First-principles data

CoNi in Pmmn, #59 by DFT-PBEsol => density of states within about 0.2 eV of the Fermi energy 1.044 states/eV per atom, average Fermi velocity 2.863 10⁵ m/s, spin polarisation in the vicinity of the Fermi level -72.67 %, largest atomic spin magnetic moment 1.753 μ_B [measured: CoNi (alloy, Fm-3m): ordered moment = 1.8 μB (for Co, neutron diffuse scattering)]
Ti₂NbVO₈ in P1, #1, Co at the Ti position (site 2 of 2), 1/6 substitution by DFT-r2SCAN (remark: doubtful: it includes the strain energy of another functional's geometry) => ΔE_sub 5.80 eV
In2AlP3 in Cc by DFT-PBEsol => unit cell dimension a 7.014 Å, length of lattice vector b 12.16 Å, unit-cell edge length c 7.012 Å, crystal density 4.113 g/cc, mean nearest-neighbor separation 2.423 Å, conventional-cell β 109.4 deg
orthorhombic MgSiO₃ perovskite, neutral Mg-site vacancy, 40-atom supercell, referenced to the pure elements by MACE-MPA-0 (machine-learned potential) => ΔEf 7.12 eV
ordered NiS₀.₅Te₀.₅ in R3m, #160, 2D form, 1-layer slab by PBE+D3(BJ) => density of states within about 0.2 eV of the Fermi energy 0.644 states/eV per atom
HfPtSe₂Te₂ in Pm, #6, 2D form, 2-layer slab by PBE+D3(BJ) (remark: doubtful) => work function φ 5.03 eV
ordered In₀.₅Ga₀.₅As(112̄0) surface in P3m1, #156, film thickness 4.2 Å by DFT-PBE => electron affinity (EA) 3.64 eV
Mg₅CdSSe₂Te₃ in Cm, #8 by PET-OMAD-S (machine-learned potential) => atomic volume 29.2 Å^3/atom
ScCu2InO4 in P-3m1, neutral Sc vacancy, 32-atom cell by DFT-PBEsol => average outward displacement of the defect's nearest neighbors 0.224 Å, maximum host-atom displacement Δr_max 0.240 Å
Hf₂TeSO₁₀ in Pmc2₁, #26 by HSE06@PBE => calculated VBM–CBM gap 3.39 eV
LaNi2SnSi in I4mm by DFT-r2SCAN => atomic volume 18.5 Å^3/atom
Ga₂AlAs₃ in Cm, #8, -1% biaxial strain in the (001) plane by PBE0 => calculated widest DOS gap near the Fermi level EF 2.726 eV, calculated highest occupied to lowest unoccupied eigenvalue gap 2.726 eV
beta-Ge3N4 in P63/m, (0001) surface, 4.6 Å film by DFT-PBEsol => valence band maximum below the vacuum level 6.14 eV
Ni₈Al₄Bi₃Sb in Cm, #8 by DFT (LDA) => formation enthalpy -0.26 eV/atom
HfZrO4 in P-4m2, F substituting for O (next to 2 Hf), 1 in 16 by optB88-vdW => total magnetization of the cell 0.965 μ_B, largest atomic spin magnetic moment 0.261 μ_B
Ge2Si in P3m1, In substituting for Ge (site 6 of 8), 12.5% In by DFT-HSE06 (remark: doubtful) => total magnetization of the cell 0.000 μ_B, largest atomic spin magnetic moment 0.000 μ_B
rutile-type PdF2 in P42/mnm by DFT-PBE => formation enthalpy -1.16 eV/atom [measured: formation enthalpy = -495 kJ/mol (at 298 K, by solution calorimetry)]
Ag₅Pb₂O₆ in P3̄1m, #162, Ga at the Pb position, 1/4 substitution by DFT-PBEsol => density of states within about 0.4 eV of the Fermi energy 0.077 states/eV per atom
Sn₄Cu₃Au in P3̄m1, #164 by PET-MAD-S 1.6 (machine-learned potential) => polycrystalline shear modulus in the Voigt-Reuss-Hill approximation 28.42 GPa, E_VRH 76.56 GPa, Γ-point frequency of the computational cell's topmost phonon branch 223.9 cm^-1, Poisson's ratio (Voigt–Reuss–Hill average) 0.347, polycrystalline P-wave velocity 3.654 km s⁻¹, speed of sound (shear waves, polycrystal) 1.769 km s⁻¹
MnSb(112̄0) surface in P6₃/mmc, #194, film thickness 8.0 Å by DFT-PBEsol => surface energy 1.15 J m⁻²
PdNiSi₂(100) surface in Pmn2₁, #31, film thickness 8.5 Å by DFT-PBE => density of states within about 0.2 eV of the Fermi energy 0.419 states/eV per atom
Sn2SiGeO8 in Immm by DFT-PBE => harmonic average of the effective mass of holes over crystal directions 1.350 m_e
lautite (CuAsS) in Pnma, #62, (001) slab, film thickness 8.2 Å by DFT-PBE => work function φ 4.89 eV
Zn₅S₂Se₂Te in I4̄m2, #119 by PBE+D3(BJ) (remark: doubtful: it includes the strain energy of another functional's geometry) => formation enthalpy -0.68 eV/atom